Computed values

| Compound | Space group | Theory | Mean atomic volume [A^3/atom] | lab value |
|---|---|---|---|---|
| Sc4Cu5Ag | Amm2, #38 | HSE06 | 16.8 | - |
| Sc2O3 | R-3c | MACE-MPA-0 (machine-learned potential) | 12.0 | Sc2O3 (Ia-3): volume = 11.80 Å³/atom (diffraction) |
| TaSn2 | Fddd, #70 | r2SCAN | 22.3 | volume = 22.04 Å³/atom (diffraction) |
| ordered KSn2Se2.5S1.5 | P1, #1 | PBEsol | 30.8 | - |
| ZrNb2MoN4 | P3m1, #156 | PBEsol | 10.6 | - |
| Si6Ge5C | P31m, #157 | PET-MAD-S 1.6 (machine-learned potential) | 19.0 | - |
| Ti2Pt3Zn | C2/m | r2SCAN | 14.9 | - |
| Cs2PaF7 | C2/c, #15 | r2SCAN | 18.5 | volume = 18.07 Å³/atom (100 K, diffraction) |
| MoRu2Ni2 | I4mm, #107 | SevenNet-0 (machine-learned potential) | 13.1 | - |
| ordered Co2Si0.25Ge0.75 | Pm, #6 | PBEsol | 10.9 | - |
| Np | Pnma | LDA+SOC | 17.5 | volume = 19.22 Å³/atom (diffraction) |
| Ag7Cu3 | P4mm, #99 | PET-OMAD-S (machine-learned potential) | 15.0 | - |
| Sc3Pt2Al | Immm, #71 | PET-OMat-S (machine-learned potential) | 19.2 | - |
| Y4Bi3PS4 | I-42m | r²SCAN+D3(BJ)-ATM | 23.6 | - |
| TiRh2Sn | I4/mmm, #139 | PET-MAD-S 1.6 (machine-learned potential) | 15.6 | - |
| cubic double perovskite Ba2YMoO6 | - | SevenNet-l3i5 (machine-learned potential) | 15.4 | - |
| MnNi3 | P63/mmc, #194 | PBEsol | 10.8 | MnNi3 (Pm-3m): volume = 11.60 Å³/atom (diffraction) |
| Sr2InGaO5 | Ima2, #46 | MACE-MPA-0 (machine-learned potential) | 15.1 | - |
| BiSb3S2Se4 | Pm, #6 | r²SCAN+D3(BJ) | 27.0 | - |
| VCoNi | Imm2, #44 | MACE-MPA-0 (machine-learned potential) | 11.4 | - |
| CoNi2Zn | R-3m, #166 | PBEsol | 10.9 | - |
| PdNi3 | C2/m, #12 | MEAM (force field) | 12.1 | - |
| BaGa2Si2 | Cmcm, #63 | PBEsol | 22.3 | - |
| LaCu2AsP | Cmcm, #63 | MACE-MPA-0 (machine-learned potential) | 17.9 | - |